DFT results

1. hcp Mg: SCAN V/N 22.5 Å^3/atom; vs experiment: volume 23.24 Å³/atom (diffraction)
2. cubic Laves phase MgCu$_{2}$: r2SCAN-L V/N 14.2 Å^3/atom; vs experiment: volume 14.42 Å³/atom (diffraction)
3. MgCu2-type LuAl$_{2}$: r2SCAN+D3 V/N 18.7 Å^3/atom
4. CrCl$_{2}$ [Pnnm, No. 58]: PBE+U (remark: in its own antiferromagnetic order) net magnetic moment μ 0.00 Bohr magnetons per atom
5. NiSO4·H2O [C2/c]: B3LYP, Reuss's bound, as under hydrostatic pressure K$_{0}$ 57 GPa; vs experiment: bulk modulus 60 GPa (monoclinic kieserite type (alpha), high-pressure crystallography)
6. kagome metal CsTi$_{3}$Bi$_{5}$: rev-vdW-DF2, Reuss's bound, as under hydrostatic pressure K$_{0}$ 22 GPa
7. Na$_{2}$Ti$_{2}$Sb$_{2}$O [I4/mmm, No. 139]: HSE net magnetic moment μ 0.28 Bohr magnetons per atom
8. jadarite (NaLiHSiB$_{3}$O$_{8}$): vdW-DF2 length of lattice vector a 6.841 Å, cell parameter along the b axis 13.964 Å, lattice constant c 7.783 Å, lattice parameter β 124.16 °
9. rock salt NaBr: MACE-MPA-0 (a learned potential that was trained on PBE), at its own relaxed structure and not DFT's V/N 27.6 Å^3/atom; vs experiment: volume 26.65 Å³/atom (305 K, diffraction)
10. YCo3B2 [P6/mmm]: PBE+D3 ΔE$_{f}$ -0.54 eV/atom
11. K3SbS4 [Cmc21]: r2SCANh (remark: the highest of several in any direction) longitudinal optical phonon frequency at the Γ point 397 cm-1
12. 1T-VCl$_{2}$: HSEsol length of lattice vector a 3.539 Å, lattice constant c 6.325 Å; vs experiment: a = 3.601, c = 5.835 Å (CdI2 type)
13. AsSeI [P2$_{1}$/c, No. 14], lattice parameters and atomic positions from r2SCAN+rVV10: evGW0 theoretical lowest direct bandgap 2.42 eV
14. Th3P4-type Nd$_{3}$Te$_{4}$: HSE V/N 30.8 Å^3/atom; vs experiment: volume 29.95 Å³/atom (diffraction)
15. antifluorite Rb2S [Fm-3m]: PBE0 theoretical bandgap 3.61 eV
16. fluorite CdF$_{2}$: r2SCAN-L (remark: without LO-TO splitting) highest optical phonon frequency at Γ 302 cm-1; vs experiment: highest zone-centre phonon 315 cm⁻¹ (300 K, Raman scattering)
17. Ba$_{5}$(BO$_{3}$)$_{3}$F [Pnma, No. 62], r2SCAN-optimized structure: B3LYP theoretical lowest direct bandgap 6.04 eV; vs experiment: optical gap 5.3 eV (orthorhombic, Sr5(BO3)3F type, single crystal, 300 K, optical absorption)
18. CsErZnTe3 [Cmcm]: r2SCANh V/N 36.3 Å^3/atom; vs experiment: volume 35.01 Å³/atom (153 K, diffraction)
19. Bi$_{7}$O$_{5}$F$_{11}$ [C2, No. 5], r2SCAN-optimized structure: evGW0 theoretical bandgap 6.24 eV; vs experiment: band gap 4.05 eV (UV-vis diffuse reflectance)
20. chalcopyrite AgGaSe2 [I-42d]: GGA-PBEsol V/N 24.3 Å^3/atom; vs experiment: volume 24.42 Å³/atom (diffraction)
21. rock salt EuS: PBE+D3 ΔE$_{f}$ -2.30 eV/atom; vs experiment: formation enthalpy -106.7 kcal/mol (298 K)
22. argutite (GeO$_{2}$): SCAN K$_{0}$ 244 GPa; vs experiment: bulk modulus 257.6 GPa (rutile, ultrasonics)
23. ScAu [Pm-3m]: optB86b-vdW ΔE$_{f}$ -0.85 eV/atom; vs experiment: formation enthalpy -152 kJ/mol, or -0.789 eV/atom
24. CsGdZnTe$_{3}$ [Cmcm, No. 63]: HSE ΔE$_{f}$ -1.29 eV/atom
25. pyrochlore-type La$_{2}$Zr$_{2}$O$_{7}$: r2SCAN+D4 length of lattice vector a 10.792 Å; vs experiment: a = 10.819 Å (powder XRD)
26. LuCo3 [R-3m]: r2SCAN+rVV10 E$_{coh}$ 5.05 eV/atom
27. Ba$_{4}$Ag$_{3}$Ge$_{20}$ [Pm-3n, No. 223]: GGA-PBEsol V/N 23.4 Å^3/atom; vs experiment: volume 23.59 Å³/atom (diffraction)
28. Zr$_{5}$Pb$_{3}$ [P6$_{3}$/mcm, No. 193]: GGA-PBE ΔE$_{f}$ -0.26 eV/atom; vs experiment: formation enthalpy -404.8 kJ/mol (high-temperature direct synthesis calorimetry)
29. Pb$_{2}$NbO$_{2}$(SeO$_{3}$)$_{2}$Cl [P2$_{1}$, No. 4]: HSE length of lattice vector a 8.871 Å, cell parameter along the b axis 5.447 Å, lattice constant c 10.885 Å, lattice parameter β 113.14 °
30. L12 PtCu$_{3}$: r2SCAN+rVV10 V/N 12.3 Å^3/atom
31. rock salt RbF: PBE+D3 G$_{iso}$ 14.0 GPa, isotropic Young's modulus 35.8 GPa, isotropic Poisson ratio ν 0.282, elastic stiffness constant C$_{11}$ 57.7 GPa, elastic stiffness constant C$_{12}$ 12.2 GPa, elastic stiffness constant C$_{13}$ 12.2 GPa; vs experiment: shear modulus 13 GPa (rocksalt), Young's modulus 33.35 GPa (NaCl structure, polycrystal, 298 K, Voigt-Reuss-Hill average of single-crystal constants, from single-crystal elastic constants), Poisson's ratio 0.276 (298.15 K), C11 57 GPa (rock salt, single crystal), C12 12.5 GPa (rock salt, single crystal)
32. Ru2TiSi [Fm-3m]: GGA-PBEsol ΔE$_{f}$ -0.92 eV/atom